Formula  Symmetry  Case  Theory  Remark  Result  expt.
TiNbRu4Al2  Pmm2  -  SevenNet-l3i5 (machine-learned potential)  -  isotropic shear modulus μ (Hill approximation) 38.47 GPa; isotropic Young's modulus in the Voigt–Reuss–Hill (VRH) scheme 108.3 GPa; Poisson's ratio (Voigt–Reuss–Hill average) 0.408; polycrystalline longitudinal elastic wave velocity vl 5.450 km/s; polycrystalline transverse sound velocity 2.148 km/s; elastic-constant Debye temperature TD 294.4 K  -
Pd2AuIn  P4/mmm  -  GGA-PBEsol  -  in-plane ρλ product 28.68 10⁻¹⁶ Ω m²; (ρλ)_c 19.74 10⁻¹⁶ Ω m²; Poisson's ratio (Voigt–Reuss–Hill average) 0.337; polycrystalline longitudinal elastic wave velocity vl 4.307 km/s; polycrystalline transverse sound velocity 2.138 km/s; elastic-constant Debye temperature TD 282.1 K  -
stannite-type Cu2ZnSiTe4  -  uniaxial [110] strain of +0.75%  r²SCAN  -  min. optical phonon freq. at Γ (imag. as negative) 57.10 1/cm  -
Mg4Cu4AsP3  I4mm  -  r²SCAN  -  E_f -0.47 eV/atom  -
Sc4B2SbTe  P-6m2  -  SevenNet-0 (machine-learned potential)  without LO-TO splitting  highest Γ-point phonon frequency 403 1/cm  -
BeZnGe2As4  I-4  uniaxial [110] strain of +1%  LDA (VWN)  -  calculated lowest direct band-gap energy E_dir 0.586 eV  -
PtCoGeSi  Pmn21  -  r²SCAN  -  mass per unit volume 10.52 g/cm³; mean nearest-neighbour distance 2.347 Å; a-axis lattice constant 3.494 Å; cell length b 5.333 Å; lattice constant c 6.009 Å; mean bond length between the Co site and its 10 nearest neighbours 2.607 Å  -
InGa3PSb3  P3m1  -  PET-MAD-S 1.6 (machine-learned potential)  -  min. optical phonon freq. at Γ (imag. as negative) 31.44 1/cm  -
Cd4BeTe5  Imm2  -  HSE  -  calculated energy gap 1.81 eV  -
MnSeTe  P3m1  -  optB88-vdW  -  total magnetic moment per atom 1.01 Bohr magnetons per atom  -
KPF6  R-3  -  r²SCAN  -  lattice constant c 7.026 Å; mass per unit volume 2.949 g/cm³; mean nearest-neighbour distance 1.772 Å  KPF6 (phase not stated): density = 2.55 g/cm³ (298 K)
Pb2MgS3  P-3m1  -  WC  -  electron band mass 0.27 m0  -
Si5CGe4  I-4m2  applied [110]–[001] shear of +1.2%  GGA-PBEsol  -  electronic DOS in a window of about ±0.2 eV centered on the Fermi energy 0.087 states/eV per atom; E_strained − E_unstrained 0.618 meV atom⁻¹; stress in shear 0.884 GPa  -
Rb2AgAuTe2  P-6m2  on the lattice of K2AgAuTe2  GGA-PBEsol  -  calculated energy gap 0.00 eV  -
alpha-V2O5  -  applied [010]–[100] shear of +2.25%  r2SCAN+D3(BJ)-ATM  without LO-TO splitting  highest Γ-point phonon frequency 1048 1/cm  unstrained V2O5 (layered V2O5 (PDF 41-1426), Pmmn): highest zone-centre phonon = 996 cm⁻¹ (powder, operando Raman spectroscopy)
Tl2MnSnSe4  I-42m  -  GGA-PBEsol  -  total magnetic moment per atom 0.00 Bohr magnetons per atom  -